With HISS, we obtain for TlBiTe2 in R3m a volume of 35.6 Å3/atom. With DFT-LDA, we obtain for PtCdAg$_2$ in P$\bar{6}$m2 a ΔH$_f$ of -0.02 eV atom⁻¹. Calculations on RbNbO3 in P4mm with r2SCAN meta-GGA yield a volume of 16.2 Å3/atom. As measured, RbNbO3 (P-1) has a volume of 17.24 Å³/atom (diffraction). Calculations on BaHN in I4mm with optB88-vdW yield an average electron effective mass of 0.31 m₀.